Computed values

FePdAl2 [P4/mmm]; HSE06 hybrid DFT; mean atomic volume: 12.6 Å3/atom
Rh2CuIn3 [Cmmm, #65]; HISS; mean atomic volume: 16.4 Å3/atom
HfHgS2 [R-3m]; vdW-DF3-opt1; mean atomic volume: 25.6 Å3/atom
BeAg2SiTe4 [I-42m, #121]; HSE06 hybrid DFT; mean atomic volume: 28.2 Å3/atom
LaCoAgSi2 [F222, #22]; r2SCAN+rVV10; mean atomic volume: 18.0 Å3/atom
MgNiSi [P4/nmm, #129]; DFT-LDA; mean atomic volume: 14.4 Å3/atom
AcSBr [P4/nmm, #129]; PET-MAD-S 1.6 (machine-learned potential); mean atomic volume: 31.4 Å3/atom
LuYO4 [Cm]; OFR2; mean atomic volume: 12.3 Å3/atom
ordered Na0.25Li0.75H [Pm-3m, #221]; r2SCAN meta-GGA; mean atomic volume: 9.9 Å3/atom
K2HgSnSe4 [I-42m, #121], at 2 gigapascals; r2SCAN+SOC; mean atomic volume: 26.9 Å3/atom; vs measured: K2HgSnSe4 (I-42m) at ambient pressure: volume = 28.27 Å³/atom (diffraction)
Ca2Y6Ga3Si [I4mm, #107]; r2SCAN+SOC; mean atomic volume: 27.5 Å3/atom
MoAlB MAB phase; r2SCAN+SOC; mean atomic volume: 11.6 Å3/atom; vs measured: volume = 11.61 Å³/atom (diffraction)